DFT results

Formula; Space group; Method; Result; measured
cubic double perovskite TaYbBa2O6; -; DFT (PBE); volume 15.2 Å³/atom; volume 14.77 Å³/atom (diffraction)
monoclinic NaN5; Cm; HSE06 hybrid DFT; computed band gap 7.23 eV; -
tetragonal Ga3Na2; I4/mmm; r2SCAN+rVV10; volume 22.7 Å³/atom; -
CrAsO4; Cmcm; r2SCAN+U; density 4.75 g/cm³; -
Na2LuYS4; R-3m; r2SCAN meta-GGA; magnetic moment 0.00 μB/atom; -
orthorhombic CoTaB2; Pnma; DFT (PBE); volume 9.6 Å³/atom; -
Mn2NbSn; F-43m; r2SCAN meta-GGA; formation energy 0.02 eV/atom; -
tetragonal FeNiBa2O6; P4/mmm; r2SCAN meta-GGA; magnetic moment 0.50 μB/atom; -
monoclinic Fe2Cs3I2Cl7; C2/m; r2SCAN+U+rVV10; computed least direct gap 1.22 eV; -
RbCoO2; P212121; r2SCAN+U; computed least direct gap 1.91 eV; -
rhombohedral LaTlTe2; R-3m; r2SCAN+rVV10; formation energy -1.32 eV/atom; -
hexagonal NiZrAs; P-62m; r2SCAN meta-GGA; volume 15.5 Å³/atom; -